Simulation summary

[rVV10] C20H17N3O3 (P1), at 2 GPa: volume = 9 A^3/atom [experiment: C20H17N3O3 (P1) at ambient pressure: volume = 10.45 Å³/atom (293 K, diffraction)]
[PBEsol0] Tl₄F₃Br (#47): calculated VBM–CBM gap = 3.1 eV
[PBEsol+D3(BJ)] C₆H₁₀N₄O (#2): electron band mass = 2.79 m₀
[DFT-r2SCAN] Ag₃Sn (#194): calculated VBM–CBM gap = 0.0 eV [experiment: Ag3Sn (Pmmn): band gap = 0 eV (a metal, no gap)]
[DFT (LDA)] CrWN₂ (#8), under biaxial strain of -1.5% in the (001) plane: net magnetic moment μ = 0.0 μB/atom
[LC-ωPBE] BiAs₇S₁₂ (#6), lattice fixed to that of BiAs₇Se₁₂: calculated smallest direct gap = 5.728 eV
[PBEsol+DMFT] YRh₂Si₂ (#139): calculated VBM–CBM gap = 0.0 eV
[DFT-HSE06] BaCuPS4 (I-4): lattice constant a = 6.804 Å, c = 8.089 Å, crystal density = 3.194 g/cm^3, average nearest-neighbour interatomic distance = 2.239 Å, d_min(S–first shell) = 2.049 Å, longest S bond length in the first coordination shell = 2.316 Å
[DFT-PBEsol] BaCaPd₂Si₂ (#99): volume = 23 A^3/atom
[SCAN+rVV10] C₁₀H₆Cl₂N₂S₂ (#2), pressure: 3 GPa: harmonic mean of the directional hole effective masses = 3.474 m₀
[DFT (LDA)] Nb₂MoS₂Se₄ (#156) (remark: doubtful: it includes the strain energy of another functional's geometry): formation energy from the elements = -1.0 eV/atom
[DFT-HSE06] BaAgCuSb2 (P4/nmm): formation energy from the elements = -0.6 eV/atom
[MS2] bcc Ag, pressure: 2 GPa: electronic density of states near the Fermi level (within about 0.2 eV) = 0.275 states/eV per atom, average band velocity magnitude at EF = 13.87 10⁵ m/s
[rVV10] C₂₀H₁₂N₄NiS₈ (#2), pressure: 2 GPa: electronic density of states near the Fermi level (within about 0.4 eV) = 0.102 states/eV per atom, spin polarisation in the vicinity of the Fermi level = -4.31 %, maximum local spin moment = 0.208 μ_B
[PBEsol+D3] SnPTe₃ (#148): electronic density of states near the Fermi level (within about 0.2 eV) = 0.145 states/eV per atom
[vdW-DF2] BaMgZnGa₂ (#22): electronic density of states near the Fermi level (within about 0.4 eV) = 0.478 states/eV per atom
[DFT-r2SCAN] Cs₂N₃Cl (#127): crystal density = 3.621 g/cm^3, average nearest-neighbour interatomic distance = 2.277 Å, lattice constant a = 6.209 Å, c = 8.168 Å, mean Cl-site bond distance (CN = 18) = 4.004 Å
[DFT-r2SCAN] Nb₃Ru₃Ga₂ (#160): formation energy from the elements = -0.4 eV/atom
[MACE-MPA-0 (machine-learned potential)] MgCdMn₂Te₄ (#160) (remark: not the ground state): formation energy from the elements = -0.4 eV/atom
[DFT-PBEsol] ZrIrCuAl (#131): electronic density of states near the Fermi level (within about 0.4 eV) = 0.466 states/eV per atom, relative energy E_rel (reference: F-43m ordering) = 74.95 meV/atom
[DFT-r2SCAN] Cr3AlB4 (Pmmm) (remark: doubtful: it includes the strain energy of another functional's geometry): formation energy from the elements = -0.4 eV/atom
[DFT-HSE06] CrCo₄Ga₃ (#123), pressure: 16 GPa: electronic density of states near the Fermi level (within about 0.2 eV) = 0.334 states/eV per atom, spin polarisation in the vicinity of the Fermi level = 22.25 %, maximum local spin moment = 1.776 μ_B
[DFT-r2SCAN] Ni₃Se₄ (#227), under biaxial strain of +0.5% in the (001) plane: crystal density = 6.652 g/cm^3, average nearest-neighbour interatomic distance = 2.326 Å, d_min(Se–first shell) = 2.297 Å, longest Se bond length in the first coordination shell = 2.408 Å, out-of-plane strain normal to (001) = -0.501 % [experiment: unstrained Ni3Se4 (trüstedtite, Fd-3m): density = 6.65 g/cm³]
[DFT-r2SCAN] Sr₂Bi₂O₇ (#12): mean Sr-site bond distance (CN = 6) = 2.504 Å